We ran LDA on 3R-MoSSe and found that its calculated energy band gap is 0.60 eV. When MoSSe (Janus 1H monolayer, P3m1) is measured, the optical gap is 1.75 eV (monolayer, 77 K, photoluminescence).